Calculated properties

At the r²SCAN level, intermetallic SrAg2Zn9 (No. 166) shows a theoretical band gap of 0.00 eV.

According to HSE06, barium gallium plutonium oxide (Ba3GaPu2O9) (No. 164) has a theoretical band gap of 1.39 eV.

At the HSE06 level, Cl4I2TiTl2 (No. 139) shows a theoretical band gap of 1.94 eV.

At the HSE06 level, C10H5F4MnO2 (No. 2) shows a theoretical band gap of 4.76 eV.

At the HSE06 level, ordered Ba3.5Ca0.5IrO6 (No. 155) shows a theoretical band gap of 1.33 eV.

At the HSE06 level, C8H10BLiO10 (No. 2) shows a theoretical band gap of 4.57 eV.

At the r2SCAN+rVV10 level, strontium chlorite (No. 68) shows a theoretical band gap of 2.67 eV.

At the r²SCAN level, La2PdAg (P21/m) shows a theoretical band gap of 0.00 eV.

According to r²SCAN, Fr2CmO3 (Cmc21) has a theoretical band gap of 0.00 eV.

According to HSE06, Mg4N12OP6 (No. 217) has a theoretical band gap of 5.31 eV.

At the HSE06 level, boron thiophosphate (No. 16) shows a theoretical band gap of 3.41 eV. Experimentally, BPS4 (alloy, Ibam) has a band gap of 3.3 eV (UV-vis-NIR spectroscopy).

At the r2SCAN+rVV10 level, cesium zinc chromium selenide (CsZnCrSe3) (No. 11) shows a theoretical band gap of 1.24 eV.

At the HSE06 level, thallium tetrafluoroborate (No. 62) shows a theoretical band gap of 6.86 eV.

According to HSE06, nickel manganite (No. 43) has a theoretical band gap of 2.87 eV.

According to HSE06, C9H14BrN (No. 4) has a theoretical band gap of 5.10 eV.

According to HSE06, SrIn2As2 (P63/mmc) has a theoretical band gap of 0.27 eV.